Computed values

Q: What does Tersoff (force field) give for ordered Ge0.125Si0.875 (Amm2) (biaxial ε∥ = -0.5%, (100) plane)?
A: The energy relative to the unstrained cell is 0.628 meV/atom and the mean in-plane stress, positive in tension is -1.000 GPa.

Task: estimate the RPBE result for face-centered tetragonal indium metal (under 3 GPa pressure).
Answer: density of states within about 0.2 eV of the Fermi level 0.449 states/eV per atom and mean Fermi velocity 14.89 10⁵ m/s

Q: What does rev-vdW-DF2 give for Pt8In2Bi (P4/mmm)?
A: The density of states within about 0.4 eV of the Fermi level is 0.492 states/eV per atom.

As measured, NiAl (Pm-3m) has a bulk modulus of 166 GPa.
Q: What does AM05 give for B2 nickel monoaluminide?
A: The bulk modulus is 174 GPa.

In experiments on TiO2 (Pbcn), the band gap is 3.18 eV (powder, nanostructure, valence-loss EELS and UV-VIS diffuse reflectance).
Q: What does WC give for titanium(IV) oxide-II (Pbcn) (ε = -1.5% along [001], all other strain components zero)?
A: The calculated band gap is 2.73 eV.

Task: estimate the PET-OMat-S (machine-learned potential) result for Hf4AlGeC2 (P-6m2).
Answer: lowest optical phonon at the zone centre (negative if imaginary) 54.22 cm⁻¹

Task: estimate the DFT-LDA result for Ga3N2P (Imm2).
Answer: calculated smallest direct gap 0.268 eV

Task: estimate the GGA-PBEsol result for GaAl2As3 (I-4m2) (+1% uniaxial deformation along [001]).
Answer: calculated band gap 1.20 eV

Task: estimate the GGA-PBEsol result for CuAgCl2 (P4/mmm).
Answer: shear modulus (Hill average) 8.09 GPa, Young's modulus (Hill average) 23.27 GPa, elastic constant C11 73.64 GPa, elastic constant C12 62.24 GPa, elastic constant C13 55.06 GPa and elastic constant C33 81.31 GPa

Task: estimate the rigid-ion Morse (force field) result for Si2GeO6 (C2) (biaxial ε∥ = +0.8%, (010) plane).
Answer: lowest optical phonon at the zone centre (negative if imaginary) 131.3 cm⁻¹

Q: What does GGA-PBEsol give for SnHfSiO6 (P2) (biaxially strained by +2% in the (001) plane, cell otherwise fixed)?
A: The energy relative to the unstrained cell is 7.204 meV/atom and the mean in-plane stress, positive in tension is 2.859 GPa.

Task: estimate the GGA-PBEsol result for GeSi2N4 (Imma).
Answer: lattice constant a 5.584 Å, lattice constant b 5.604 Å, lattice constant c 7.915 Å, density 4.956 g/cm³, mean distance to the nearest neighbour 1.827 Å and shortest distance from Si to its first shell of neighbours 1.778 Å

Q: What does GGA-PBE give for MnSO4 (Cmcm) (+1.5% biaxial strain in the (100) plane)?
A: The net magnetic moment is 0.83 μB/atom.

Q: What does GGA-PBEsol give for a sheet of NaTa2S4?
A: The work function is 5.70 eV.

Experiment gives unstrained SnPS3 (P21/c) a volume of 22.66 Å³/atom (diffraction).
Q: What does GGA-PBE give for SnPS3 (P21/c) (+0.75% biaxial strain in the (001) plane)?
A: The volume is 24.5 Å³/atom.

Q: What does GGA-PBE give for Au2AgIn3Sn6 (Cm)?
A: The density of states within about 0.4 eV of the Fermi level is 0.444 states/eV per atom.

Task: estimate the DFT-LDA result for LaY3O6 (Cm) (ε = +1.6% along [001], all other strain components zero) (remark: doubtful).
Answer: hole mass (harmonic mean over directions) 1.016 m_e

Task: estimate the MACE-MPA-0 (machine-learned potential) result for ZrTiV2N4 (P2/m) (biaxial ε∥ = +1.2%, (001) plane).
Answer: energy relative to the unstrained cell 2.922 meV/atom and mean in-plane stress, positive in tension 3.977 GPa

Q: What does GGA-PBEsol give for ordered TiSi0.5Sn0.5 (P-6m2)?
A: The density of states within about 0.2 eV of the Fermi level is 0.813 states/eV per atom and the mean Fermi velocity is 3.988 10⁵ m/s.

Q: What does HSE06@PBE give for Ge2N2O (Cmc21) (+2.4% uniaxial strain along [001], other dimensions held)?
A: The calculated band gap is 3.78 eV.

Q: What does PBEsol0 give for Li2TaNbO6 (R3) (at 2 GPa)?
A: The calculated band gap is 5.77 eV.

Task: estimate the GGA-PBEsol result for ordered Ga0.5Al1.5O3 (R-3) (+3% uniaxial deformation along [0001]).
Answer: lattice constant a 4.829 Å, lattice constant c 14.32 Å, density 4.248 g/cm³, mean distance to the nearest neighbour 1.875 Å, shortest distance from O to its first shell of neighbours 1.850 Å and longest distance from O to its first shell of neighbours 2.031 Å

Q: What does GGA-PBEsol give for In4N3Cl3 (Cm) (biaxial ε∥ = +1%, (001) plane)?
A: The lattice constant a is 14.54 Å, the lattice constant b is 3.820 Å, the lattice constant c is 7.727 Å, the density is 4.862 g/cm³, the mean distance to the nearest neighbour is 2.221 Å and the shortest distance from Cl to its first shell of neighbours is 2.433 Å.

Task: estimate the revPBE result for Mn2ZrTiO6 (R3) (biaxial ε∥ = -1.5%, (0001) plane) (remark: doubtful: it includes the strain energy of another functional's geometry).
Answer: energy relative to the unstrained cell 26.16 meV/atom